Calculated properties

ordered Sc₀.₅In₀.₅N in R-3m, under biaxial strain of -1.6% in the (0001) plane
functional: DFT (PBEsol)
calculated band gap: 1.69 eV

TaW2ReSe8 in Pmm2, +0.8% uniaxial strain along [001]
functional: DFT (PBE)
density of states within about 0.4 eV of the Fermi level: 0.365 states/eV per atom

MnCdB₄H₁₆ in Cmm2, at the lattice parameters of MgCdB₄H₁₆
functional: DFT (PBEsol)
calculated band gap: 2.06 eV

R8 elemental silicon
functional: SCC-DFTB (tight binding)
lowest optical phonon at the zone centre (negative if imaginary): 133.6 cm⁻¹

KCoF3 in P4/mmm, at 1.5 GPa
functional: DFT (PBEsol)
density of states within about 0.4 eV of the Fermi level: 0.686 states/eV per atom
largest spin moment on one atom: 2.628 μB
expt.: KCoF3 (P4/mmm) at ambient pressure: ordered moment = 3.33 μB (powder, for Co, neutron diffraction)

Ba₃W₂O₈ in R-3m, at the lattice parameters of Ba₃Cr₂O₈
functional: DFT (PBE)
calculated band gap: 0.00 eV

Ti2TaC2N in I4mm
functional: PET-OMat-S (machine-learned potential)
formation energy: -1.12 eV/atom

Sc₆Co₇Al₁₆ in Fm-3m
functional: DFT (PBE)
volume: 15.1 Å³/atom

PdNi in P-6m2, spins ferromagnetic
functional: DFT (PBE)
formation energy: 0.09 eV/atom

LiW2O4 in Fd-3m, at 3 GPa
functional: DFT (PBE)
density of states within about 0.4 eV of the Fermi level: 0.385 states/eV per atom

Mn₃AuZn₄ in Cmmm
functional: SevenNet-l3i5 (machine-learned potential)
remark: without LO-TO splitting
highest zone-center phonon: 236 cm-1

MoTi₂NbN₄ in P2/m
functional: PET-MAD-S 1.6 (machine-learned potential)
remark: without LO-TO splitting
highest zone-center phonon: 599 cm-1